Calculated properties

| Compound | Space group | experiment | Functional | Rigidity modulus [GPa] | Elastic modulus [GPa] |
|---|---|---|---|---|---|
| Sc2TeS2 | Immm | - | r²SCAN+rVV10 | 34 | 85 |
| Al2O7Si2 | C2/m | - | DFT-r2SCAN | 76 | 202 |
| BiGa4Sb3 | P-43m | - | DFT-r2SCAN | 32 | 79 |
| Ge3N4Na | Pbca | - | r²SCAN+rVV10 | 81 | 204 |
| Al12CdNi3Zn2 | P4/mmm | - | DFT-PBEsol | 54 | 136 |
| SrCa3Sb4S8F4 | P1 | - | r²SCAN+rVV10 | 17 | 43 |
| CGa3Ta4W | P6322 | - | DFT-r2SCAN | 132 | 331 |
| C3Nb2Ti | P-3m1 | - | DFT-r2SCAN | 211 | 511 |
| Ag2AuCu9O6 | P-3m1 | - | r²SCAN+U | 7 | 20 |
| Mg2GaSbN4 | I-4 | - | DFT-r2SCAN | 73 | 187 |
| PbPo | P63/mmc | - | r²SCAN+rVV10 | 16 | 43 |
| Li4P2Zn | I212121 | - | r²SCAN+rVV10 | 47 | 108 |
| Ti4VSiB2 | I4/mcm | - | DFT-r2SCAN | 100 | 250 |
| hexagonal Si2W | - | Si2W (I4/mmm): shear modulus = 204 GPa; Si2W (tetragonal, I4/mmm): Young's modulus = 438 GPa | DFT-r2SCAN | 166 | 404 |
| O9Ti2V2 | C2/c | - | r²SCAN+U | 86 | 219 |
| InS | P31m | - | DFT-r2SCAN | 15 | 40 |